Computed values

Calculations on Mn5SnO8 (space group C2, #5) with r2SCAN+U yield a hole mass (at 11° from a) of 3.6 m_e, a hole mass (at 11° from the normal to the ab plane) of 9.6 m_e and a hole mass (along b) of 12 m_e.

With DFT-r2SCAN, we obtain for Sc2NiRh5B2 (space group P4/mbm, #127) a resistivity times mean free path along worst axis of 30.2 ×10⁻¹⁶ Ω m² and a spin polarisation of current of 44 %.

Calculations on CrGeOS (space group Amm2, #38) with r2SCAN+rVV10 yield an energy of formation of -0.87 eV/atom.

With DFT-r2SCAN, we obtain for Mg2Pd9Ag (space group P4/mmm, #123) a unscreened plasma energy of free electrons of 5.06 eV, a least unscreened plasma energy over polarisations of 5.00 eV, a plasmonic quality −ε1/ε2 at 633 nm of 0.57, a sunlight absorbed by an opaque piece of 30 %, a daylight through a 10 nm film of 27 % and a width of hyperbolic range of 0.00 eV.

Calculations on K3Sb (space group P63/mmc, #194) with r2SCAN+rVV10 yield a theoretical least direct gap of 0.82 eV and a theoretical band gap with spin-orbit coupling of 0.68 eV. In experiments on it, the band gap is 1.1 eV (hexagonal, n-type photocathode).

With DFT-r2SCAN, we obtain for YCoC (space group P42/mmc, #131) a states at the Fermi level of 0.24 per eV per atom.

With r2SCAN+rVV10, we obtain for K4Ce3PaS8 (space group R-3m, #166) an energy of formation of -2.03 eV/atom.

With r2SCAN+rVV10, we obtain for beta-C2H2CaO4 a shear modulus of 12.9 GPa, a Young's modulus of 34.6 GPa, a Poisson ratio of 0.34, a density of 2.10 g/cm³, a hydrostatic bulk modulus of 32.5 GPa and a universal anisotropy index of 6.6.

Calculations on SrIr2Sn2 (space group I4/mmm, #139) with DFT-r2SCAN yield a reflectance (450 nm) of 51 %, a reflectance (550 nm) of 54 %, a reflectance (633 nm) of 53 % and a reflectance (650 nm) of 52 %.

With r2SCAN+U, we obtain for MgNiO3 (space group R-3, #148) a quadrupole coupling size (Ni) of 1.43 MHz, a highest NQR line (Ni) of 0.716 MHz, a field gradient Vzz (O) of -12.4 ×10²¹ V/m², a field gradient's asymmetry (O) of 0.39, a quadrupole coupling size (O) of 7.66 MHz and a highest NQR line (O) of 2.24 MHz.

With r2SCAN+rVV10, we obtain for SnTe3 (space group P4/mmm, #123) a bulk modulus of 50 GPa.

With r2SCAN+rVV10, we obtain for AuSeO3 (space group P-1, #2) a bulk over shear modulus of 2.02, a longitudinal sound speed of 2.50 km/s, a transverse sound speed of 1.37 km/s, a mean sound speed of 1.52 km/s, a Debye temperature of 179 K and a minimum lattice thermal conductivity of 0.46 W/(m K).

With DFT-HSE06, we obtain for CsPaTe2Cl (space group P21/m) a theoretical band gap of 2.25 eV.

Calculations on Ca8Rh (space group Fm-3m, #225) with DFT-r2SCAN yield an energy of formation of -0.14 eV/atom.

With DFT-HSE06, we obtain for Mg3WO6 (space group R-3, #148) a theoretical least direct gap of 4.91 eV, a theoretical band gap with spin-orbit coupling of 4.74 eV and a theoretical least direct gap with spin-orbit coupling of 4.86 eV.

Calculations on RbNaPbO3 (space group C2/c, #15) with DFT-r2SCAN yield an electron density of states mass of 0.43 m_e, an effective density of conduction states at 300 K of 7.1e+18 per cm³, a distance to the next conduction band of 2.06 eV, a hole mass of 4.9 m_e, a hole density of states mass of 8.6 m_e and an effective density of valence states at 300 K of 6.3e+20 per cm³.

With r2SCAN+U, we obtain for Ba2MnTiO6 (space group R-3m, #166) a Curie Weiss temperature of -37 K.

Calculations on MgCu2-type GdRu2 with DFT-r2SCAN yield an energy of formation of -0.25 eV/atom. As measured, GdRu2 (P63/mmc) has a formation enthalpy of -65.1 kJ/mol, or -0.2249 eV/atom (powder, direct synthesis calorimetry).

With DFT-r2SCAN, we obtain for La3Hf2N6 (space group I4/mmm, #139) a spin polarisation of current of -97 %.

With DFT-r2SCAN, we obtain for BaInGe (space group P63/mmc) a nearest neighbours (In–Ge) of 2.74 Å, a nearest neighbours (Ba–Ge) of 3.46 Å and a nearest neighbours (Ba–In) of 3.50 Å.

Calculations on Ba3LaO4 (space group C2/m, #12) with DFT-r2SCAN yield an absorption of a small sphere in water (400 to 700 nm) of 3.2 μm²/μm³ and an absorption of a small sphere in water (700 to 1350 nm) of 40 μm²/μm³.

With DFT-r2SCAN, we obtain for Mn5NiRh4 (space group P4/mmm, #123) an interband ε2 (3 eV) of 13 and an interband ε2 (5 eV) of 9.9.

Calculations on TlBaSeBr (space group R-3m, #166) with r2SCAN+SOC yield a valence spin splitting of 0.00 meV, a valence spin splitting coefficient α of 0.00 eV Å, a conduction spin splitting of 0.00 meV and a conduction spin splitting coefficient α of 0.00 eV Å.

With r2SCAN+rVV10, we obtain for TlNpH2Cl8 (space group P-1, #2) an energy above hull of 30 meV/atom, a cohesive energy of 3.23 eV/atom and a density of 4.06 g/cm³.